r2SCAN+rVV10 run on 2H-MoTe₂ (#194), shear strain of +3% between the [11̄00] and [0001] directions (remark: without LO-TO splitting) finished: ω_max(Γ) = 293 cm-1 [experimental value: unstrained MoTe2 (P63/mmc): highest zone-centre phonon = 290 cm⁻¹ (micro-Raman)]
SevenNet-0 (machine-learned potential) run on Tl2SnTe (I-42d), on the lattice of In2SnTe (remark: without LO-TO splitting) finished: ω_max(Γ) = 144 cm-1
r²SCAN run on Cu₂CdPbSTe₃ (#8) (remark: without LO-TO splitting) finished: ω_max(Γ) = 265 cm-1
PBEsol run on TaCoIr₂ (#119) (remark: without LO-TO splitting) finished: ω_max(Γ) = 198 cm-1
r²SCAN run on Y₆NbO₁₂ (#148) (remark: without LO-TO splitting) finished: ω_max(Γ) = 734 cm-1
PBEsol run on ZrTi₂CuCd₂ (#139) (remark: without LO-TO splitting) finished: ω_max(Γ) = 242 cm-1
r²SCAN run on Zn₂CdHgS₃Se (#38), +2.25% biaxial strain parallel to (100), zero out-of-plane strain (remark: without LO-TO splitting) finished: ω_max(Γ) = 280 cm-1
HSE06 run on GaAl₃As₂PSb (#6), under biaxial strain of -1% in the (001) plane (remark: without LO-TO splitting) finished: ω_max(Γ) = 417 cm-1
HSE06 run on IrPdCuAl (#216), -0.5% strain applied along the [110] axis (remark: without LO-TO splitting) finished: ω_max(Γ) = 296 cm-1
PBEsol run on ScZnIn₂ (#123) (remark: without LO-TO splitting) finished: ω_max(Γ) = 236 cm-1
MACE-MPA-0+D3(BJ) (machine-learned potential) run on ThSe2Cl2 (C2/m) (remark: without LO-TO splitting) finished: ω_max(Γ) = 249 cm-1
LDA run on L12 NbRu3 (Pm-3m), +1% uniaxial strain along [001] (remark: without LO-TO splitting) finished: ω_max(Γ) = 213 cm-1
PET-MAD-S 1.6 (machine-learned potential) run on Sn₇C (#215), shear strain of +1.5% between the [001] and [110] directions (remark: without LO-TO splitting) finished: ω_max(Γ) = 448 cm-1
MACE-MPA-0 (machine-learned potential) run on Mo₂Ru₃Ag₃ (#38) (remark: without LO-TO splitting) finished: ω_max(Γ) = 192 cm-1
r²SCAN run on Ta₂Cr₃Mn (#166) (remark: without LO-TO splitting) finished: ω_max(Γ) = 398 cm-1
PBEsol run on GaAl3N3As (P3m1) (remark: without LO-TO splitting) finished: ω_max(Γ) = 702 cm-1